Simulation summary

Within DFT (r2SCAN), Cd$_2$B$_5$O$_9$At·H$_2$O in P1, no. 1 is found to have an E$_f$ of -2.00 eV/atom. La$_3$AlBr$_3$ in Pm-3m, no. 221 was studied in r²SCAN+rVV10, where its magnetic moment per atom equals 0.00 μB per atom. Within Boltzmann equation in PET-MAD, on a structure that the potential relaxed and DFT didn't, RuTe$_2$ in Pa-3, no. 205 (temperature: 300) is found to have an isotropic average of the lattice thermal conductivity κ$_l$ at 300 K from MLP-based BTE calculations of 13.70 W m⁻¹ K⁻¹, a largest principal value of the lattice thermal conductivity tensor at 300 K (machine learning interatomic potential, phonon BTE) of 13.70 W m⁻¹ K⁻¹, a Boltzmann-transport lattice thermal conductivity κ$_l$ along the poorest-conducting direction at 300 K from a machine-learned force field of 13.7 W m⁻¹ K⁻¹, a κ$_L$,max/κ$_L$,min at 300 K (MLIP, BTE) of 1.00, an average lattice thermal conductivity without isotope scattering at 300 K from the Boltzmann transport equation with a machine-learned interatomic potential of 15.09 W m⁻¹ K⁻¹ and a mean relative phonon linewidth at 300 K (BTE, machine-learning potential) of 0.3 %. Within DD-r²SCANH with spin-orbit coupling, Ta(TeO$_3$)$_2$Cl in P-1, no. 2 is found to have a DD-r²SCANH direct–fundamental gap difference E$_g$,dir − E$_g$ of 0.00 eV. Experiment gives NbS2 (phase not stated) a formation enthalpy of -356 kJ/mol (298.15 K). 2H-NbS$_2$ was studied in r²SCAN+rVV10, where its E$_f$ equals -1.23 eV/atom. Within r²SCAN+rVV10, TlCNO in Ima2, no. 46 is found to have a magnetic moment per atom of 0.00 μB per atom. ZrCuSn in F-43m, no. 216 was studied in DFT (PBE), where its average volume per atom equals 20.2 Å^3/atom. InMo6S8 in R-3 was studied in r²SCAN+rVV10, for the best-conducting or the mean polarisation (remark: above a zero of ε1 at 0.40 eV that is too damped to count), where its lowest plasmon energy for the most conductive or the average polarisation equals 22.13 eV. Al(NH3)2I3 in C2/m was studied in HSE06+D3, where its magnetic moment per atom equals 0.00 μB per atom. Cs$_2$Pb$_3$Te$_3$Cl$_2$ in I4/mmm, no. 139 was studied in r²SCAN+rVV10, where its average volume per atom equals 36.5 Å^3/atom. Within DFT (r2SCAN), UAl3C3 in P63/mmc is found to have a root mean square Fermi velocity of 3.87 10⁵ m/s. Within hybrid DFT (HSE06), NaYI4 in P2/m is found to have a calculated E$_g$ (direct) of 3.24 eV and a calculated SOC-corrected band gap of 2.88 eV. Rb$_2$PtP$_2$ in Cmcm, no. 63 was studied in r²SCAN+rVV10, where its E$_f$ equals -0.63 eV/atom. Within PBE0, CsSbAsF7 in P1 is found to have an E$_f$ of -2.48 eV/atom. Within DFT (r2SCAN), Li3Be2I7 in C2/m is found to have an average volume per atom of 33.9 Å^3/atom. In experiments on CsLiMoO4 (F-43m), the electronic permittivity is 2.47 (from refractive indices by prism coupling, on a single crystal). CsLiMoO$_4$ in Cm, no. 8 was studied in DFT (r2SCAN), where its high-frequency dielectric constant equals 2.59. Measurements on LiGaO2 (Pna21) find a volume of 10.75 Å³/atom (diffraction). Within PBEsol, at 300 K with vibrations, α-LiGaO$_2$ is found to have a PBEsol volume at 300 K including vibrational effects of 9.02 Å^3/atom. Hg$_3$Te$_2$Cl$_2$ in I2$_1$3, no. 199 was studied in r²SCAN+rVV10, where its m*$_{DOS}$,e equals 1.45 m₀, its smallest principal value of the conduction-band effective mass tensor equals 0.49 m₀, its largest principal value of the conduction-band effective mass tensor equals 0.49 m₀, its CB to CB+1 separation ΔE at the CBM k-point equals 0.00 eV, its valence-band DOS effective mass equals 8.93 m₀ and its smallest principal effective mass of holes equals 2.24 m₀. NaBaBN$_2$ in P4/nmm, no. 129 was studied in hybrid DFT (HSE06), where its calculated E$_g$ (direct) equals 2.91 eV. Cd(NO$_3$)Br in P2$_1$, no. 4 was studied in DD-r²SCANH with spin-orbit coupling, where its DD-r²SCANH direct–fundamental gap difference E$_g$,dir − E$_g$ equals 0.02 eV. Ba$_2$CdIn in Fm-3m, no. 225 was studied in DFT-LDA, where its average volume per atom equals 34.2 Å^3/atom. When Cs2GeCl6 (Fm-3m) is measured, the volume is 29.56 Å³/atom (diffraction). vacancy-ordered double perovskite Cs$_2$GeCl$_6$ was studied in hybrid DFT (HSE06), where its average volume per atom equals 32.1 Å^3/atom. Ra2AuTl in Amm2 was studied in DFT (r2SCAN), where its average volume per atom equals 40.3 Å^3/atom. Within DFT (r2SCAN), CsCuO in Cmcm, no. 63 is found to have an E$_f$ of -1.08 eV/atom. ordered In$_{0.5}$Ga$_{0.5}$Se$_{0.5}$S$_{0.5}$ in P-3m1, no. 164 was studied in G₀W₀@r²SCAN, where its min. E$_g$^dir (G0W0, r2SCAN start) equals 1.85 eV and its direct QP gap minus fundamental QP gap (G_0W_0 from r2SCAN) equals 0.00 eV. Na3InCl4 in R3m was studied in DFT (r2SCAN), where its magnetic moment per atom equals 0.00 μB per atom. In$_2$TeCl$_6$ in Fm-3m, no. 225 (gap: HSE06, wavelength: 589, thickness: 500) was studied in r²SCAN+rVV10, where its calculated Kane energy at the minimum direct band gap equals 1.26 eV. TlAu$_3$Se$_2$ in P-3m1, no. 164 was studied in r²SCAN+rVV10, where its average volume per atom equals 26.1 Å^3/atom. Within DFT (r2SCAN), Sr$_2$SiSeS$_3$ in P2$_1$, no. 4 is found to have an average volume per atom of 26.0 Å^3/atom. Within DFT (r2SCAN), KNa$_2$Ag$_2$Cl$_5$ in I4/mmm, no. 139 is found to have a decomposition energy (negative if stable) of 38 meV atom⁻¹. Tl$_2$O in R-3m, no. 166 was studied in DFT (r2SCAN), where its m$_e$* equals 0.17 m₀. Within r²SCAN+rVV10, Li$_4$Mg$_2$ON$_2$ in P3m1, no. 156 is found to have an average volume per atom of 9.8 Å^3/atom.